{"formula": "trigonal trimagnesium diphosphide", "sg": "P-3m1, no. 164", "xc": "SCAN", "m_e* [m_e]": 0.34}
{"formula": "ZrTaCN", "sg": "P4/mmm", "xc": "GGA-PBEsol", "formation energy from the elements [eV atom⁻¹]": -1.1}
{"formula": "alpha-MoB2", "sg": "P6/mmm", "case": "at 5 GPa", "xc": "GGA-PBEsol", "remark": "without LO-TO splitting", "ω_max(Γ) [1/cm]": 866}
{"formula": "ZnO", "sg": "F-43m", "case": "+2.4% uniaxial strain along [110], other dimensions held", "xc": "HSE06@PBE", "calculated band gap [eV]": 2.4, "measured": "unstrained ZnO (zinc blende, F-43m): band gap 3.27 eV"}
{"formula": "hexagonal Mo2TaCN2", "sg": "P-6m2, no. 187", "xc": "PET-MAD-S 1.6 (machine-learned potential)", "formation energy from the elements [eV atom⁻¹]": -0.7}
{"formula": "tetragonal AlB2P3", "sg": "I-4m2, no. 119", "xc": "GGA-PBE", "volume per atom [A^3/atom]": 14}
{"formula": "α-germanium(II) telluride", "sg": "R3m, no. 160", "case": "+2% biaxial strain in the (0001) plane, other dimensions held", "xc": "GGA-PBE", "m_e* [m_e]": 0.29}
{"formula": "B2 CdCa", "xc": "PET-OMAD-S (machine-learned potential)", "polycrystalline longitudinal elastic wave velocity v_l [km/s]": 3.635, "v_t (polycrystal) [km/s]": 2.045, "Debye temperature from elastic wave velocities [K]": 226.6}
{"formula": "rhombohedral ordered Sc0.5In0.5N", "sg": "R-3m, no. 166", "case": "-1.2% biaxial strain in the (10-10) plane", "xc": "PBEsol on HSE06 bands + spin-orbit coupling", "electron mobility (directional average, 300 K) [cm²/Vs]": 117.3, "300 K electron mobility averaged within the strain plane [cm²/Vs]": 123.2, "electron mobility perpendicular to the strained plane at 300 K [cm²/Vs]": 105.5, "hole mobility μ_h at 300 K (averaged over directions) [cm²/Vs]": 155.2, "mean μ_p within the strained plane at T = 300 K [cm²/Vs]": 178.1, "component of the hole mobility tensor normal to the strained plane at 300 K [cm²/Vs]": 109.3}
{"formula": "cubic elemental lead", "sg": "Fm-3m, no. 225", "xc": "PET-OMAD-S (machine-learned potential)", "G_VRH [GPa]": 8.08, "E_VRH [GPa]": 22.66, "stiffness matrix element C11 [GPa]": 44.45, "stiffness matrix element C12 [GPa]": 36.13, "stiffness matrix element C44 [GPa]": 12.57, "ν (Hill average)": 0.403, "measured": "shear modulus 5.59 GPa (cast), Young's modulus 16 GPa, C11 46.6 GPa (single crystal, 293 K, ultrasonic), C12 42.29 GPa (single crystal, 293 K, adiabatic), C44 14.8 GPa (single crystal, 298 K), Poisson's ratio 0.44 (cast)"}
{"formula": "D022 vanadium trialuminide", "xc": "GGA-PBE", "remark": "doubtful", "average DOS within approximately ±0.2 eV of the Fermi level [states/eV per atom]": 0.208}
{"formula": "monoclinic SrBaNBr", "sg": "P2/m, no. 10", "xc": "GLLB-SC", "remark": "doubtful", "directional harmonic mean hole mass ⟨1/m_h*⟩⁻¹ [m_e]": 1.766}
{"formula": "β-plumbic oxide", "case": "at 3 GPa", "xc": "LAK", "volume per atom [A^3/atom]": 14, "measured": "PbO2 (P42/mnm) at ambient pressure: volume 13.88 Å³/atom (diffraction)"}
{"formula": "cubic lithium fluoride", "sg": "Fm-3m, no. 225", "xc": "DFT-LDA", "remark": "doubtful", "directional harmonic mean hole mass ⟨1/m_h*⟩⁻¹ [m_e]": 2.484}
{"formula": "alpha-elemental magnesium", "xc": "r²SCAN", "average DOS within approximately ±0.2 eV of the Fermi level [states/eV per atom]": 0.372, "mean Fermi speed [10⁵ m/s]": 9.994, "unscreened plasma energy averaged over polarisation directions [eV]": 7.303, "unscreened plasma energy in the basal plane [eV]": 7.146, "ħω_p,c [eV]": 7.608, "product of resistivity and electron mean free path, averaged over directions [10⁻¹⁶ Ω m²]": 10.73}
{"formula": "2H-copper scandium oxide", "sg": "P63/mmc, no. 194", "xc": "PET-OMAD-S (machine-learned potential)", "remark": "without LO-TO splitting", "ω_max(Γ) [1/cm]": 738}
{"formula": "cubic Sr4S3O", "sg": "Pm-3m, no. 221", "xc": "DFT-LDA", "volume per atom [A^3/atom]": 24}
{"formula": "TaRuAl2", "sg": "I-4m2", "xc": "r²SCAN", "formation energy from the elements [eV atom⁻¹]": -0.4}
{"formula": "B2NP", "sg": "P-4m2", "case": "-0.5% uniaxial strain along [001]", "xc": "r²SCAN", "E(ε) − E(0) [meV/atom]": 0.361, "uniaxial normal stress (compression negative) [GPa]": -2.377}
{"formula": "antifluorite dilithium sulfide", "case": "+2.4% biaxial strain in the (111) plane", "xc": "GW (G0W0 from PBE)", "calculated band gap [eV]": 4.9}
{"formula": "AlB2-type VB2", "sg": "P6/mmm", "xc": "GGA-PBEsol", "Debye temperature from elastic wave velocities [K]": 1162, "measured": "Debye temperature 693 K (calorimetric, low temperature, acoustic modes only convention, low-temperature heat capacity)"}
{"formula": "cubic perovskite HgCsF3", "sg": "Pm-3m, no. 221", "case": "at 2.5 GPa", "xc": "HSE06@PBE", "calculated direct gap E_g,dir [eV]": 5.199}
{"formula": "zinc-blende gallium(III) antimonide", "case": "+0.75% biaxial strain in the (110) plane", "xc": "PBE+D3", "volume per atom [A^3/atom]": 30}
{"formula": "GaBAs2", "sg": "R3m", "case": "-2.25% biaxial strain in the (0001) plane", "xc": "MACE-MPA-0+D3(BJ) (machine-learned potential)", "E(ε) − E(0) [meV/atom]": 7.724, "average in-plane stress (tensile positive) [GPa]": -2.988}
{"formula": "tetragonal Al2IrRh", "sg": "P4/mmm, no. 123", "case": "on the lattice of RhNiAl2", "xc": "SCAN", "average DOS within approximately ±0.2 eV of the Fermi level [states/eV per atom]": 0.229, "mean Fermi speed [10⁵ m/s]": 4.662}
{"formula": "NaCl-type strontium monoselenide", "case": "+6.75% shear strain between [001] and [110]", "xc": "HSE06@PBE", "calculated direct gap E_g,dir [eV]": 3.551, "measured": "unstrained SrSe (NaCl type, Fm-3m): smallest direct gap 4.47 eV (single crystal, 2 K, direct gap at X point)"}
{"formula": "rutile tungsten(IV) oxide", "xc": "GGA-PBEsol", "average DOS within approximately ±0.4 eV of the Fermi level [states/eV per atom]": 0.263, "G_VRH [GPa]": 156.9, "E_VRH [GPa]": 403.6, "stiffness matrix element C11 [GPa]": 456.4, "stiffness matrix element C12 [GPa]": 348.2, "stiffness matrix element C13 [GPa]": 170.3}
{"formula": "tetragonal ordered In0.5Al0.5P", "sg": "P-4m2, no. 115", "case": "+1.6% biaxial strain in the (100) plane", "xc": "GGA-PBE", "directional harmonic mean hole mass ⟨1/m_h*⟩⁻¹ [m_e]": 0.249}
{"formula": "AlBN2", "sg": "Cm", "case": "+0.5% biaxial strain in the (001) plane", "xc": "HSE06@PBE", "calculated direct gap E_g,dir [eV]": 4.784}
{"formula": "WSiC2", "sg": "P3m1", "xc": "GGA-PBEsol", "bulk modulus K [GPa]": 235}
{"formula": "CaPbF6", "sg": "Fm-3m", "xc": "vdW-DF-C09", "volume per atom [A^3/atom]": 20}
{"formula": "orthorhombic Al3Ag", "sg": "Cmmm, no. 65", "xc": "PET-OMAD-S (machine-learned potential)", "volume per atom [A^3/atom]": 16}